Calculations on the (001) surface of TaMoO4 (P21/c) (5.0 Å film) with PBEsol yield a density of states within about 0.2 eV of the Fermi energy of 0.540 states/eV per atom.
With PBEsol, we obtain for a neutral Li interstitial in Li6AgZn (R-3m) (32-atom cell) a density of states within about 0.4 eV of the Fermi energy of 0.400 states/eV per atom.
With HSEsol, we obtain for the (110) surface of Pb2SSe (P4/mmm) (12.0 Å film) a calculated VBM–CBM gap of 1.38 eV. In experiments on bulk PbS0.5Se0.5 (alloy, Fm-3m), the band gap is 0.33 eV (300 K).
Calculations on W2SiGe (Pmm2) with PBE yield a density of states within about 0.4 eV of the Fermi energy of 0.362 states/eV per atom.
Calculations on titanium monosulfide (112̄0) (#187) (4.9 Å film) with r²SCAN+rVV10 (remark: doubtful: it includes the strain energy of another functional's geometry) yield a surface formation energy of 1.82 J/m^2.
Calculations on Ga₂GeSiO₇ (0 1 0) (#8) (4.1 Å film) with HSE06@PBE yield a VBM depth below vacuum of 7.49 eV.
With SCAN, we obtain for the (11-20) surface of AlGaMgO4 (R3m) (4.8 Å film) a VBM depth below vacuum of 6.80 eV.
Calculations on A-type lutetium oxide (101̄1) (#164) (8.1 Å film) with r2SCAN (remark: doubtful: it includes the strain energy of another functional's geometry) yield a surface formation energy of 1.12 J/m^2.
Calculations on Cd₃HgTe₄ (#215) with MACE-MPA-0 (machine-learned potential) yield an enthalpy of formation of -0.42 eV/atom.
With PBE, we obtain for CsMoFeP₂ (1 0 0) (#119) (5.9 Å film) a calculated VBM–CBM gap of 0.00 eV.
Calculations on lanthanum yttrium oxide (0 1 0) (#11) (5.6 Å film) with HSE06@PBE yield a calculated VBM–CBM gap of 3.83 eV.
Calculations on the (101) surface of tetragonal Fe2B (I4/mcm) (8.0 Å film) with PBEsol yield a surface formation energy of 3.12 J/m^2.
Calculations on rh-indium oxide (0001) (9.7 Å film) with WC (remark: doubtful: it includes the strain energy of another functional's geometry) yield a surface formation energy of 1.16 J/m^2.
With PBEsol, we obtain for Si₆C₄SnGe (#1) an enthalpy of formation of 0.23 eV/atom.
With PBEsol, we obtain for Ca₄I₅Br₃ (#8) a ΔH_mix relative to CaBr₂ (Pnnm) and CaI₂ (Pnnm) of 8.620 meV atom⁻¹.
Calculations on rock-salt barium sulfide with LDA yield a calculated maximum gap around the Fermi energy of 2.109 eV and a calculated ε(lowest unoccupied) − ε(highest occupied) of 2.109 eV. As measured, it has a band gap of 3.8 eV (rock salt, indirect).